Computed values

| crystal | symmetry | case | functional | remark | result | observed |
|---|---|---|---|---|---|---|
| GaBP2 | P3m1 | neutral B antisite on the Ga site (BGa), 36-atom supercell | DFT-PBEsol | - | calculated widest DOS gap near the Fermi level E_F 0.454 eV; calculated electronic gap between occupied and empty levels 0.454 eV | - |
| Ge3Si | R3m | As replacing Ge (AsGe) (next to 4 Ge), 1/21 substitution | WC | - | calculated widest DOS gap near the Fermi level E_F 0.203 eV; calculated electronic gap between occupied and empty levels 0.000 eV | - |
| lutetium fluoride | P-3c1 | neutral vacancy on the F sublattice (VF) (next to 9 F and 3 Lu), 24-atom supercell | HSE06@PBE | - | calculated widest DOS gap near the Fermi level E_F 7.280 eV; calculated electronic gap between occupied and empty levels 1.667 eV; net magnetic moment of the simulation cell (spin only) 1 μ_B; maximum local spin moment 0.080 μ_B | - |
| Ba3Si4 | P42/mnm | - | DFT-HSE06 | - | calculated widest DOS gap near the Fermi level E_F 0.224 eV; calculated electronic gap between occupied and empty levels 0.224 eV | - |
| Al4BAs5 | Cm | - | DFT-HSE06 | - | calculated widest DOS gap near the Fermi level E_F 1.120 eV; calculated electronic gap between occupied and empty levels 1.120 eV | - |
| zinc-blende ZnO | - | Hg replacing Zn (HgZn), 1/16 substitution | r2SCAN+D4 | doubtful: the k-points may have missed a band edge, or a crossing of bands | calculated widest DOS gap near the Fermi level E_F 0.880 eV | undoped ZnO (zinc blende, F-43m): band gap = 3.27 eV |
| GaB4N3P2 | R3m | Al replacing Ga (AlGa), 1/4 substitution | HSE03 | - | calculated widest DOS gap near the Fermi level E_F 0.522 eV; calculated electronic gap between occupied and empty levels 0.522 eV | - |
| MoW3S8 | Imm2 | neutral vacancy on the S sublattice (VS) (site 1 of 4), 24-atom supercell | HSE06@PBE | - | calculated widest DOS gap near the Fermi level E_F 0.977 eV; calculated electronic gap between occupied and empty levels 0.977 eV | Mo0.25W0.75S2 (alloy, P63/mmc): optical gap = 1.9 eV (1 layer, reflectance contrast at room temperature) |
| wurtzite aluminum phosphide | - | neutral Al antisite on the P site (AlP), 36-atom supercell | DFT-PBEsol | doubtful: the moment doesn't fit the electron count, so bands are partly filled on this k-mesh | calculated widest DOS gap near the Fermi level E_F 0.734 eV; calculated electronic gap between occupied and empty levels 0.000 eV | undoped AlP (phase not stated): band gap = 2.45 eV (approximate) |
| Sn4S7Se | R3m | neutral Se antisite on the Sn site (SeSn) (next to 6 S), 24-atom supercell | PBE+D3 | - | calculated widest DOS gap near the Fermi level E_F 0.980 eV; calculated electronic gap between occupied and empty levels 0.980 eV | - |
| zinc thioaluminate | I-4 | Ge replacing Al (GeAl) (site 1 of 2), doped with 10% germanium | HSE06@PBE | - | calculated widest DOS gap near the Fermi level E_F 2.175 eV; calculated electronic gap between occupied and empty levels 0.737 eV; net magnetic moment of the simulation cell (spin only) 0.999 μ_B; maximum local spin moment 0.147 μ_B | undoped ZnAl2S4 (layered hexagonal): band gap = 4.36 eV |
| ScGe2SbTe5 | P3m1 | neutral Ge-on-Sb antisite, 36-atom cell | DFT-PBE | - | calculated widest DOS gap near the Fermi level E_F 0.374 eV; calculated electronic gap between occupied and empty levels 0.000 eV | - |
| hexagonal lanthanum oxide | P-3m1 | +1.5% biaxial strain in the (0001) plane | DFT-HSE06 | - | calculated widest DOS gap near the Fermi level E_F 5.164 eV; calculated electronic gap between occupied and empty levels 5.164 eV | unstrained La2O3 (P-3m1): band gap = 5.4 eV (single crystal, optical absorption edge) |
| MgZnO2 | Pmn21 | N substituting for O (next to 1 Mg and 3 Zn), under +1% of biaxial strain in the (001) plane ({100} on the underlying tetragonal axes), 25% N | DFT-HSE06 | - | calculated widest DOS gap near the Fermi level E_F 1.791 eV; calculated electronic gap between occupied and empty levels 0.000 eV; net magnetic moment of the simulation cell (spin only) 0.999 μ_B; maximum local spin moment 0.583 μ_B | Mg0.5Zn0.5O (alloy): band gap = 4.5 eV (film) |
| Li8HfO6 | R-3 | N replacing O (NO), doped with 16.7% nitrogen | HSE06@PBE | - | calculated widest DOS gap near the Fermi level E_F 3.540 eV; calculated electronic gap between occupied and empty levels 1.922 eV; net magnetic moment of the simulation cell (spin only) 1 μ_B; maximum local spin moment 0.262 μ_B | - |
| La3FeO6 | R3 | - | DFT-HSE06 | - | calculated widest DOS gap near the Fermi level E_F 3.734 eV; calculated electronic gap between occupied and empty levels 3.734 eV; maximum local spin moment 4.205 μ_B | - |